According to DFT-PBE, MnCo (Pm-3m) has a C12 of 145.6 GPa, a C44 of 128.4 GPa, a maximum local spin moment of 2.845 Bohr magnetons, a Hill-averaged Poisson ratio of 0.275, a longitudinal sound speed in the polycrystalline material of 6.397 km s⁻¹ and an isotropic aggregate V_S of 3.563 km s⁻¹.

At the PBE+U level, Fe1 Na3 O4 Tl3 (P6₃mc) shows a maximum local spin moment of 4.140 Bohr magnetons.

According to AM05, rock-salt NaH ((001) biaxial strain, ε = +0.5%) has an orientationally averaged electronic relative permittivity ε_r,∞ of 3.214, a long-wavelength refractive index n_∞ averaged over polarisation directions of 1.793 and an optical anisotropy Δn (n_e − n_o) of -0.004. When unstrained NaH (B1, Fm-3m) is measured, the refractive index is 1.47 (at 589 nm).

At the DFT (r2SCAN) level, Hf3TiO8 (Amm2) (on the lattice of Hf3ZrO8) (remark: doubtful) shows an electron effective mass m* of 2.66 m_e.

At the GW (G₀W₀@LDA) level, cubic PbTiO₃ (input space group Pmmm, No. 47) shows a computed band-gap energy of 2.81 eV.

According to DFT-PBEsol, beta-Cu₂HgI₄ (-2.4% [110] uniaxial strain) has a computed band-gap energy of 0.47 eV. Experiment gives Cu2HgI4 (I-42m) a band gap of 1.96 eV (film, optical measurement).

According to rev-vdW-DF2, Hg1 Ni1 O4 (Amm2) has a volume of 11.1 A^3/atom.

According to r2SCANh, NaMnO2 (P-1) has a maximum local spin moment of 3.286 Bohr magnetons. When NaMnO2 (P-1) is measured, the ordered moment is 2.92 μB (for Mn, neutron powder diffraction).

According to rSCAN, anatase-type ZrO₂ (remark: doubtful: it includes the strain energy of another functional's geometry) has a ΔE_f of -3.76 eV atom⁻¹. In experiments on ZrO2 (baddeleyite, P21/c), the formation enthalpy is -1097.5 kJ/mol (298 K).

According to PET-OMAD-S (machine-learned potential), half-Heusler ZrCoBi (+0.75% [110] uniaxial strain) has a lowest ω_opt(Γ) (< 0 if imaginary) of 175.9 cm^-1.

According to MACE-MPA-0 (machine-learned potential), Ba2 Nb1 O6 Pb1 (P4/mmm) has a ΔE_f of -2.44 eV atom⁻¹.

According to PBE+SOC, orthorhombic Ag₃Sn ((010) biaxial strain, ε = +0.8%) has a D(E) averaged from about 0.2 eV below to about 0.2 eV above E_F of 0.283 states/eV per atom.